Computed values

VZn₃ in Pm-3m, No. 221
functional: r2SCAN
crystal density: 7.597 g cm⁻³
⟨dNN⟩: 2.673 Å
a-axis length: 3.780 Å
average nearest-neighbor distance at the 12-coordinate Zn site: 2.673 Å
expt.: a = 3.848 Å (diffraction)

MgSc₂SeS₂Te in P1, No. 1
functional: r2SCAN
crystal density: 3.063 g cm⁻³
⟨dNN⟩: 2.516 Å
a-axis length: 5.914 Å
unit-cell parameter b: 6.025 Å
c: 7.112 Å
average nearest-neighbor distance at the 4-coordinate Sc site: 2.564 Å

Zr₂TiV₃O₂ in Imm2, No. 44
functional: PBEsol
crystal density: 6.473 g cm⁻³
⟨dNN⟩: 2.090 Å
a-axis length: 4.530 Å
unit-cell parameter b: 5.817 Å
c: 8.084 Å
average bond length from Ti to its 2 closest atoms: 2.053 Å

SrMg₂As₂ in P-3m1, No. 164
functional: r2SCAN
crystal density: 3.800 g cm⁻³
⟨dNN⟩: 2.779 Å
a-axis length: 4.411 Å
c: 7.420 Å
average nearest-neighbor distance at the 4-coordinate As site: 2.680 Å

GaAl2N2Sb in I-4m2
functional: r2SCAN
crystal density: 4.754 g cm⁻³
⟨dNN⟩: 2.095 Å
a-axis length: 3.162 Å
c: 19.10 Å
average nearest-neighbor distance at the 4-coordinate Sb site: 3.023 Å

ZnSi3 in P-6m2
functional: r2SCAN
crystal density: 4.325 g cm⁻³
⟨dNN⟩: 2.608 Å
a-axis length: 2.608 Å
c: 9.751 Å
average nearest-neighbor distance at the 12-coordinate Si site: 2.719 Å

AgCuSb in F-43m, No. 216
functional: PBEsol
crystal density: 8.160 g cm⁻³
⟨dNN⟩: 2.686 Å
a-axis length: 6.203 Å
average nearest-neighbor distance at the 4-coordinate Cu site: 2.686 Å

Pt₃Si₂ in R-3m, No. 166
functional: r2SCAN
crystal density: 13.14 g cm⁻³
⟨dNN⟩: 2.459 Å
a-axis length: 5.403 Å
c: 19.24 Å
average nearest-neighbor distance at the 11-coordinate Pt site: 2.723 Å

PdPt₃S₈ in P-3m1, No. 164
functional: r2SCAN+D3(BJ)
crystal density: 7.132 g cm⁻³
⟨dNN⟩: 2.386 Å
a-axis length: 7.097 Å
c: 5.061 Å
average bond length from Pd to its 6 closest atoms: 2.393 Å
average bond length from Pt to its 6 closest atoms: 2.386 Å

LaMgSi in I4₁md, No. 109
functional: r2SCAN
crystal density: 4.130 g cm⁻³
⟨dNN⟩: 2.850 Å
a-axis length: 4.446 Å
c: 15.56 Å
average nearest-neighbor distance at the 3-coordinate Mg site: 2.580 Å

AgN2Te in P-1
functional: r2SCAN+D3(BJ)
crystal density: 4.196 g cm⁻³
⟨dNN⟩: 1.880 Å
a-axis length: 4.006 Å
unit-cell parameter b: 5.230 Å
c: 10.25 Å
average bond length from Ag to its 2 closest atoms: 2.676 Å

TaAg in P4/mmm
functional: r2SCAN
crystal density: 13.88 g cm⁻³
⟨dNN⟩: 2.825 Å
a-axis length: 2.825 Å
c: 4.331 Å
average nearest-neighbor distance at the 12-coordinate Ag site: 2.906 Å